DFT results

Rb2LiCoF6 in Fm-3m / r2SCAN+U / theoretical min. direct gap 2.39 eV
LaF3 (lanthanum trifluoride) in P6_3/mmc / PBE0 / theoretical min. direct gap 10.29 eV / density 5.91 g/cm³ [expt.: LaF3 (P-3c1): band gap 10.0 eV (approximate value); LaF3 (hexagonal, P-3c1): density 5.9 g/cm³ (298 K)]
NaRaSF in P4/nmm / DFT-r2SCAN / theoretical min. direct gap 3.55 eV
MnI2 in Fd-3m / r2SCAN+U / theoretical min. direct gap 3.13 eV [expt.: MnI2 (P-3m1): band gap 4.4 eV (film, 1 layer, scanning tunnelling microscopy and spectroscopy)]
BeZrN2 in I-42d / DFT-HSE06 / theoretical min. direct gap 2.28 eV
CaIn2P2 in P6_3/mmc / DFT-HSE06 / theoretical min. direct gap 1.26 eV
MnH2F4 in Fdd2 / r2SCAN+U+rVV10 / theoretical min. direct gap 4.64 eV
Ca2CoAlO5 in C2 / r2SCAN+U / theoretical min. direct gap 0.87 eV
theta-aluminium oxide / DFT-HSE06 / theoretical min. direct gap 6.88 eV [expt.: Al2O3 (hR10, R-3c): band gap 8.7 eV (ceramic, >99% purity)]
LiPbF3 in P63mc / DFT-HSE06 / theoretical min. direct gap 6.29 eV
α-magnesium hydride in P4_2/mnm / DFT-HSE06 / theoretical min. direct gap 5.78 eV / density 1.45 g/cm³ / E_hull (compound itself excluded from the hull) -219 meV/atom [expt.: density 1.45 g/cm³ (tetragonal, 298 K)]
BaCaCl4 in P2_1/m / r2SCAN+rVV10 / theoretical min. direct gap 5.43 eV
Ba5H2Se3F10 in P1 / DFT-HSE06 / theoretical min. direct gap 2.39 eV
KNa2Ag2F5 in R-3m / r2SCAN+U / theoretical min. direct gap 2.59 eV
CsReF8 (cesium octafluororhenate(VII)) in P4/nmm / DFT-HSE06 / theoretical min. direct gap 3.71 eV
MgNiO2 in P4/mmm / DFT-HSE06 / theoretical min. direct gap 5.04 eV / density 5.22 g/cm³
Zn4B6O13 in I-43m / DFT-r2SCAN / theoretical min. direct gap 4.26 eV [expt.: band gap 5.8 eV]
PbBiO2I in Cmcm / DFT-r2SCAN / theoretical min. direct gap 2.87 eV
Y2O2(CN2) (yttrium dioxymonocyanamide) in P-3m1 / DFT-r2SCAN / theoretical min. direct gap 4.38 eV
NaMo2O4 in P2/m / r2SCAN+U / theoretical min. direct gap 1.43 eV
Ba2Pd3O4Cl2 in I4/mmm / DFT-HSE06 / theoretical min. direct gap 0.30 eV / density 5.24 g/cm³
TlTeOF5 in Cm / DFT-HSE06 / theoretical min. direct gap 4.06 eV
Tl3Ag(SeO3)2 in P-3m1 / DFT-HSE06 / theoretical min. direct gap 4.10 eV
RbHSe (rubidium hydrogen selenide) in P4/nmm / DFT-HSE06 / theoretical min. direct gap 3.54 eV
cubic K3Sb in Fm-3m / DFT-HSE06 / theoretical min. direct gap 1.36 eV [expt.: band gap 1.4 eV (cubic, p-type photocathode)]
TbNbO4 (terbium niobate) in C2/m / DFT-HSE06 (remark: 4f levels left out) / theoretical min. direct gap 5.47 eV
Ba2HgPb in Fm-3m / DFT-HSE06 / theoretical min. direct gap 0.46 eV
NaTlTeCl6 in P312 / DFT-HSE06 / theoretical min. direct gap 3.35 eV
TlC8F in P3, spin-unpolarized / r2SCAN+rVV10 / theoretical min. direct gap 0.08 eV
WI2Cl4 in C2/m / HSEsol / theoretical min. direct gap 1.13 eV / density 4.30 g/cm³
Ag3Bi2Te3I3 in P31m / DFT-HSE06 / theoretical min. direct gap 2.10 eV
NaAlSe2 in I4/mcm / DFT-HSE06 / theoretical min. direct gap 3.61 eV